Calculated properties

* Cr5CuSe8 [F-43m, no. 216], biaxial ε_∥ = -2.4%, (001) plane: HSE06 maximum atom-resolved spin moment 3.457 Bohr magnetons
* K2NiF4-type FeSr2O4, uudd state: HSE06 maximum atom-resolved spin moment 3.564 Bohr magnetons [experiment: FeSr2O4 (I4/mmm): ordered moment 2.65 μB (for Fe, 1.8 K, neutron powder diffraction)]